Q: What does PBE+D4 give for the magnesium cadmium sulfide MgCdS2 (No. 166) (-1.6% axial strain in the [11-20] direction) (remark: doubtful)?
A: The average electron effective mass is 0.29 m0.

Task: estimate the MACE-MPA-0+D3(BJ) (machine-learned potential) result for the titanium tin oxide Ti2SnO6 (No. 21) (remark: without LO-TO splitting).
Answer: highest Γ-point phonon frequency 881 cm⁻¹

Q: What does SevenNet-l3i5 (machine-learned potential) give for Ti6CP5 (P2/m)?
A: The softest optical mode frequency at q = 0 (negative if unstable) is 65.90 cm⁻¹.

Task: estimate the PBEsol result for SiO2 (No. 33) (shear strain of +0.75% between the [100] and [010] directions).
Answer: calculated bandgap 5.76 eV
Experiment gives unstrained SiO2 (α-quartz, P3121) a band gap of 8.9 eV.

Q: What does PET-OMat-S (machine-learned potential) give for BaTeO3 (No. 11)?
A: The average volume per atom is 19.6 Å^3/atom.
Experimentally, it has a volume of 18.76 Å³/atom (diffraction).

Q: What does PBEsol give for the calcium zinc oxide CaZnO2 (No. 156)?
A: The second-order elastic constant C33 is 128.8 GPa, the second-order elastic constant C44 is 19.87 GPa, the Poisson's ratio (Hill) is 0.393, the longitudinal wave velocity of the polycrystalline aggregate is 5.757 km s⁻¹, the shear sound speed (polycrystalline) is 2.422 km s⁻¹ and the elastic Debye temperature θD is 335.3 K.

Q: What does PET-MAD-S 1.6 (machine-learned potential) give for Sn6GeC9 (R3m) (remark: without LO-TO splitting)?
A: The highest Γ-point phonon frequency is 1205 cm⁻¹.

Q: What does r2SCAN give for the strontium cobalt arsenide SrCo2As2 (No. 139) (shear strain of +6.75% between the [001] and [110] directions)?
A: The DOS within ~0.2 eV of EF is 0.553 states/eV per atom, the degree of spin polarisation around EF is 22.13 % and the max. atomic spin moment ms is 0.623 μ_B.

Task: estimate the PBEsol result for Nb8C3N5 (Amm2).
Answer: unit-cell edge length a 2.971 angstrom, length of lattice vector b 11.38 angstrom, unit cell dimension c 10.27 angstrom, ρ_calc 8.121 g/cc, mean nearest-neighbor separation 2.219 angstrom and d_min(Nb–first shell) 2.214 angstrom

Q: What does PBEsol give for the barium calcium hafnium oxide BaCaHf2O6 (No. 123) (remark: without LO-TO splitting)?
A: The highest Γ-point phonon frequency is 816 cm⁻¹.

Task: estimate the B3LYP result for GaAl3P3As (No. 160).
Answer: calculated bandgap 2.69 eV

Q: What does r2SCAN give for ScGa4Al3N8 (Pm) (-3% uniaxial strain along [100], other dimensions held)?
A: The average electron effective mass is 0.27 m0.

Task: estimate the MACE-MPA-0 (machine-learned potential) result for the rhenium chromium oxide ReCrO4 (No. 71) (+0.75% axial strain in the [001] direction).
Answer: average volume per atom 10.9 Å^3/atom
In the lab, unstrained ReCrO4 (C2/m) shows a volume of 10.23 Å³/atom (diffraction).

Q: What does PBE give for YPb3 intermetallic (No. 221) (fixed CaPb3 cell) (remark: doubtful)?
A: The DOS within ~0.2 eV of EF is 0.558 states/eV per atom and the average band velocity magnitude at EF is 5.904 10⁵ m/s.

Task: estimate the PBEsol result for CoPd (Pm-3m) (remark: doubtful).
Answer: average band velocity magnitude at EF 2.359 10⁵ m/s

Task: estimate the PBE result for Ni4SeTe3 (No. 164) (P-3m1 site ordering, fraction of unlike pairs = 50%) (remark: doubtful: the average over energy may be far from the value at the Fermi level itself, and can even change the other way).
Answer: DOS within ~0.4 eV of EF 0.676 states/eV per atom

Task: estimate the PBEsol+U result for the cesium gold fluoride CsAuF2 (No. 166).
Answer: average volume per atom 18.9 Å^3/atom

Task: estimate the PBEsol result for monoclinic Cu2GeS3.
Answer: average volume per atom 17.9 Å^3/atom

Q: What does PBEsol give for MgNiZn intermetallic (No. 74)?
A: The average volume per atom is 14.0 Å^3/atom.

Q: What does PBE give for the titanium platinum silicide Ti3PtSi4 (No. 6)?
A: The DOS within ~0.2 eV of EF is 0.632 states/eV per atom.

Q: What does r2SCAN give for the palladium nickel germanide PdNiGe2 (No. 31) (+0.5% axial strain in the [001] direction)?
A: The DOS within ~0.2 eV of EF is 0.307 states/eV per atom, the strain energy is 0.125 meV atom⁻¹ and the stress along the uniaxial loading direction (positive for tension) is 0.614 GPa.

Q: What does r2SCAN give for the copper manganese oxide CuMnO2 (No. 2) (at p = 3 GPa)?
A: The net magnetic moment μ is 0.00 μB/atom.

Task: estimate the LDA (VWN) result for C11b Cr2Al (uniaxially strained by +2% along [110], zero transverse strain).
Answer: DOS within ~0.2 eV of EF 0.892 states/eV per atom and average band velocity magnitude at EF 2.593 10⁵ m/s

Q: What does PET-OMat-S+D3(BJ) (machine-learned potential) give for GaAlN2 (P3m1)?
A: The heat of formation is -1.08 eV atom⁻¹.